Computed values

When Ta₂O₅ [Cmmm, no. 65] (+0.75% biaxial strain parallel to (001)) is calculated with PET-MAD-S 1.6 (machine-learned potential), the lowest optical phonon at the zone centre (negative if imaginary) is -37.06 cm⁻¹. When CrNbSe4 [Cmmm] is calculated with MACE-MPA-0 (machine-learned potential), the lowest optical phonon at the zone centre (negative if imaginary) is 24.75 cm⁻¹. We ran MACE-MPA-0 (machine-learned potential) on InLiSe [P4/mmm, no. 123] and found that its lowest optical phonon at the zone centre (negative if imaginary) is -41.22 cm⁻¹. We ran PET-MAD-S 1.6+D3(BJ) (machine-learned potential) on Cd4TeS3 [P-43m] (+1.6% uniaxial strain along [111]) and found that its lowest optical phonon at the zone centre (negative if imaginary) is 43.74 cm⁻¹. When ordered Si₀.₅Ge₀.₅ [R3m, no. 160] is calculated with DFT-PBEsol, the lowest optical phonon at the zone centre (negative if imaginary) is 57.05 cm⁻¹. We ran PET-OMat-S (machine-learned potential) on Zn2GeSiN4 [Pc] and found that its lowest optical phonon at the zone centre (negative if imaginary) is 127.3 cm⁻¹. We ran WC on wurtzite BP [P63mc] (at 7.5 GPa) and found that its lowest optical phonon at the zone centre (negative if imaginary) is 203.3 cm⁻¹. When ZnSnN₂ [R3̄m, no. 166] (in the unit cell of ZnGeN₂) is calculated with PBE+D3(BJ), the lowest optical phonon at the zone centre (negative if imaginary) is 159.4 cm⁻¹. When Hf₂PtNiGe₂ [P4̄m2, no. 115] is calculated with DFT-PBE, the lowest optical phonon at the zone centre (negative if imaginary) is 104.6 cm⁻¹. We ran MS2 on a two-dimensional crystal of InBiPBr (biaxial in-plane strain ε = +4%) and found that its lowest optical phonon at the zone centre (negative if imaginary) is 56.90 cm⁻¹. When Ba2ZrNbO6 [P4/mmm] is calculated with DFT-PBE, the lowest optical phonon at the zone centre (negative if imaginary) is 79.16 cm⁻¹. When chalcopyrite AgAlTe₂ ((001) biaxial strain, ε_∥ = +1.6%, ε_⊥ = 0) is calculated with DFT-PBE, the lowest optical phonon at the zone centre (negative if imaginary) is 33.65 cm⁻¹. When WN₂ [P6̄m2, no. 187] (+2% uniaxial strain parallel to [11̄00]) is calculated with DFT-PBEsol, the lowest optical phonon at the zone centre (negative if imaginary) is 550.8 cm⁻¹, the mean electronic relative permittivity is 13.73 and the long-wavelength refractive index (mean over directions) is 3.705. We ran DFT-PBE on cubic Cs2NaFeF6 [Fm-3m] and found that its lowest optical phonon at the zone centre (negative if imaginary) is 73.73 cm⁻¹. We ran DFT-PBE on hawleyite (CdS) (+2% strain along the [111] axis, no transverse cell relaxation) and found that its lowest optical phonon at the zone centre (negative if imaginary) is 207.9 cm⁻¹. We ran SevenNet-0 (machine-learned potential) on rock salt HfC [Fm3̄m, no. 225] (+0.5% biaxial strain parallel to (001)) and found that its lowest optical phonon at the zone centre (negative if imaginary) is 336.9 cm⁻¹. We ran PET-MAD-S 1.6 (machine-learned potential) on Na₄AsF [R3̄m, no. 166] and found that its lowest optical phonon at the zone centre (negative if imaginary) is -134.6 cm⁻¹. When IrPt [R3̄m, no. 166] (-1.5% biaxial strain parallel to (101̄0)) is calculated with DFT-r2SCAN, the lowest optical phonon at the zone centre (negative if imaginary) is 115.4 cm⁻¹. We ran PET-MAD-S 1.6 (machine-learned potential) on BC₂As [Pmm2, no. 25] (+1% biaxial strain parallel to (100)) and found that its lowest optical phonon at the zone centre (negative if imaginary) is 358.6 cm⁻¹. We ran PW91 on ScAl3N4 [Pm-3m] (at 8 GPa) and found that its lowest optical phonon at the zone centre (negative if imaginary) is 258.3 cm⁻¹, its mean electronic relative permittivity is 6.481, its long-wavelength refractive index (mean over directions) is 2.546 and its birefringence (extraordinary less ordinary index) is 0.000. We ran PET-OMAD-S+D3(BJ) (machine-learned potential) on ordered InP₀.₆As₀.₄ [I4̄m2, no. 119] and found that its lowest optical phonon at the zone centre (negative if imaginary) is 43.63 cm⁻¹. When Zn2SeTe [P3m1] is calculated with r2SCAN+rVV10, the lowest optical phonon at the zone centre (negative if imaginary) is 45.54 cm⁻¹. When CoPt₃Si₄ [Pm, no. 6] is calculated with PET-OMat-S (machine-learned potential), the lowest optical phonon at the zone centre (negative if imaginary) is 50.88 cm⁻¹. When cubic perovskite BaTiO₃ (-0.8% biaxial strain parallel to (001)) is calculated with PET-MAD-S 1.6 (machine-learned potential), the lowest optical phonon at the zone centre (negative if imaginary) is -225.3 cm⁻¹. When rutile TiO₂ [P4₂/mnm, no. 136] (+0.75% biaxial strain parallel to (001)) is calculated with Buckingham (force field), the lowest optical phonon at the zone centre (negative if imaginary) is 155.9 cm⁻¹. When BaPbZr2O6 [Pmm2] is calculated with DFT-PBEsol, the lowest optical phonon at the zone centre (negative if imaginary) is 43.34 cm⁻¹. We ran revPBE on ordered Hg₀.₅Zn₀.₅S₀.₅Te₀.₅ [P3m1, no. 156] and found that its lowest optical phonon at the zone centre (negative if imaginary) is 24.14 cm⁻¹. We ran DFT-PBEsol on LiAlSe₂ [R3m, no. 160] and found that its lowest optical phonon at the zone centre (negative if imaginary) is 52.71 cm⁻¹. When GaBP₂ [P4̄m2, no. 115] is calculated with DFT (LDA), the lowest optical phonon at the zone centre (negative if imaginary) is 167.6 cm⁻¹. Measurements on WS2 (P63/mmc) find a size of the birefringence of 1.31 (roughly, optically negative, for light of 1,550 nm, by spectroscopic ellipsometry, on exfoliated multilayer flakes). Measurements on unstrained WS2 (3R, R3m) find an electronic permittivity of 6.8 (along c, 77 K, derived from reflectance at 0.83 um, liquid-nitrogen temperature). Measurements on unstrained WS2 (layered, uniaxial, P63/mmc) find a refractive index of 2.44 (at 1550 nm, along c, spectroscopic ellipsometry). We ran PBE+D3(BJ) on 3R-WS₂ [R3m, no. 160] (-2.25% biaxial strain parallel to (0001)) and found that its lowest optical phonon at the zone centre (negative if imaginary) is 300.0 cm⁻¹, its mean electronic relative permittivity is 11.57, its long-wavelength refractive index (mean over directions) is 3.401 and its birefringence (extraordinary less ordinary index) is -1.073. We ran PET-OMat-S (machine-learned potential) on ordered In₀.₅Ga₀.₅As₀.₅Sb₀.₅ [P3m1, no. 156] and found that its lowest optical phonon at the zone centre (negative if imaginary) is 35.63 cm⁻¹. We ran revPBE on ordered Sn₀.₅Ge₀.₅O₂ [Cmmm, no. 65] and found that its lowest optical phonon at the zone centre (negative if imaginary) is 68.33 cm⁻¹.